Calculations on ullmannite-type BiIrS with hybrid DFT (HSE06) yield a volume of 19.4 Å³ per atom.

Experimentally, RbCeTe2 (R-3m) has a volume of 39.57 Å³/atom (diffraction). Calculations on rhombohedral RbCeTe2 in R-3m with r2SCAN+rVV10 yield a volume of 39.7 Å³ per atom.

Calculations on trigonal CaInIO6 in P-31c (start: r²SCAN) with G0W0@r2SCAN yield a least direct gap by G0W0 from r2SCAN of 5.08 eV and an excess of the least direct gap over the band gap by G0W0 from r2SCAN of 0.10 eV.

With DFT (r2SCAN), we obtain for cubic CoNi3Ge8 in Pm-3m a formation energy of -0.10 eV per atom.

With DFT (r2SCAN), we obtain for rhombohedral MgHfN2 in R-3m (remark: without LO-TO splitting) a highest zone-center phonon of 661 cm⁻¹.

Calculations on a (0 1 2) slab of orthorhombic Ba2ZnO3 in Pnma with DFT (r2SCAN) yield a surface energy of 0.64 J/m².

Calculations on interstitial Ni in Cu2HgSnSe2S2 in C2 with the study of a defect (r2SCAN, against HSE06's band edges) yield a defect's formation energy in mid-gap, under the growth that favours it of 1.09 eV and an interstitial's formation energy in mid-gap, from its element of 0.82 eV.

With DFT (r2SCAN), we obtain for tetragonal YCu4Al8 in I4/mmm a shear modulus of 74 GPa and a Young's modulus of 182 GPa.

With DFT (r2SCAN), we obtain for a neutral O vacancy in Ba2Y2O5 in C2/m (O-rich) a formation energy of 6.47 eV.

When Cu3V2O8 (P-1) is measured, the bulk modulus is 52 GPa (high-pressure synchrotron X-ray diffraction). Calculations on mcbirneyite (Cu3V2O8) with r2SCAN+U yield a bulk modulus of 65 GPa.

Calculations on Na2CeO3 in C2/c with DFT (r2SCAN) yield a volume of 14.2 Å³ per atom.

Experimentally, KInSe2 (C2/c) has a volume of 31.17 Å³/atom (diffraction). Calculations on KInSe2 in Fdd2 with r2SCAN+rVV10 yield a volume of 31.4 Å³ per atom.

Calculations on Y3PtAg2 in P-3m1 with DFT (r2SCAN) yield a magnetic moment of 0.00 μB per atom.

With DFT (PBEsol), we obtain for monoclinic CeCoGa in C2/m a formation energy of -0.57 eV per atom.

With DFT (r2SCAN), we obtain for trigonal InSiS3 in P-31m an electronic permittivity by r2SCAN of 6.25.

With r2SCAN+rVV10, we obtain for monoclinic MoAl15Bi8As8 in C2 a density of 5.35 g/cm³, an energy above competing phases of 186 meV/atom and a cohesive energy of 3.51 eV/atom.

Calculations on hexagonal Sc10Ge3Sb3 in P-62m with r2SCAN+rVV10 yield a formation energy of -0.94 eV per atom.

With hybrid DFT (HSE06), we obtain for monoclinic Na4(O2)3 in Cc a calculated least direct gap of 1.81 eV, a density of 2.44 g/cm³ and an energy above competing phases of 36 meV/atom.

Calculations on trigonal HfZr3N4 in P-3m1 with DFT (r2SCAN) yield a shear modulus of 182 GPa and a Young's modulus of 442 GPa.

With DFT (r2SCAN), we obtain for a (1 0 1) slab of tetragonal LiZn12 in I4/mmm (remark: on the LiZn4 side of (101), O next to Li and Zn, H to Zn) a barrier to splitting adsorbed H2O in r2SCAN of 0.54 eV, an energy of H2O's fragments side by side in r2SCAN of -1.44 eV and a transition-state energy for splitting H2O in r2SCAN of -0.208 eV.

Calculations on orthorhombic ScInN2 in Pmc21 with DFT (r2SCAN) yield a magnetic moment of 0.00 μB per atom.

Calculations on tetragonal Sr5In3 in I4/mcm with DFT (r2SCAN) yield a largest atomic moment of 0.15 μB, a magnetisation of 0.01 T, a size of the spin polarisation at Fermi level of 23 % and a lead of parallel spins over the best other order of 14 meV per magnetic atom.

With r2SCAN+rVV10, we obtain for monoclinic WB26N27 in Cm (remark: the magnetic order is undecided) a magnetic moment of 0.02 μB per atom.

With DFT (r2SCAN), we obtain for TiVI6 in P-31m a shear modulus of 5 GPa and a Young's modulus of 13 GPa.

Calculations on orthorhombic WMoC2 in Pmm2 with DFT (r2SCAN) yield a magnetic moment of 0.00 μB per atom.

With r2SCAN+rVV10, we obtain for tetragonal MgHg2CdTe4 in I-4 a volume of 34.3 Å³ per atom.

With r2SCAN+rVV10, we obtain for monoclinic ZrNi3As2 in C2/m a density of 8.40 g/cm³, an energy above competing phases of 27 meV/atom, a cohesive energy of 5.11 eV/atom and a states at Fermi level of 0.49 per eV per atom.

With r2SCAN+rVV10, we obtain for a (0 1 0) slab of orthorhombic Er3O2F5 in Pnma (remark: 4f levels left out) an ionization energy of 8.11 eV.

Calculations on the (010) surface of Tl2B2Se7 in C2/c with DFT (r2SCAN) yield a surface energy of 0.12 J/m².

Calculations on orthorhombic Ba3CrO6 in Cmc21 with DFT (r2SCAN) (remark: without LO-TO splitting) yield a highest zone-center phonon of 917 cm⁻¹.

Calculations on monoclinic Sn5Se6 in C2/m with r2SCAN+rVV10 yield a bulk modulus of 45 GPa.

Calculations on a (10-11) slab of rhombohedral Ag2HfBr6 in R-3 with r2SCAN+D4 yield a surface energy of 0.17 J/m².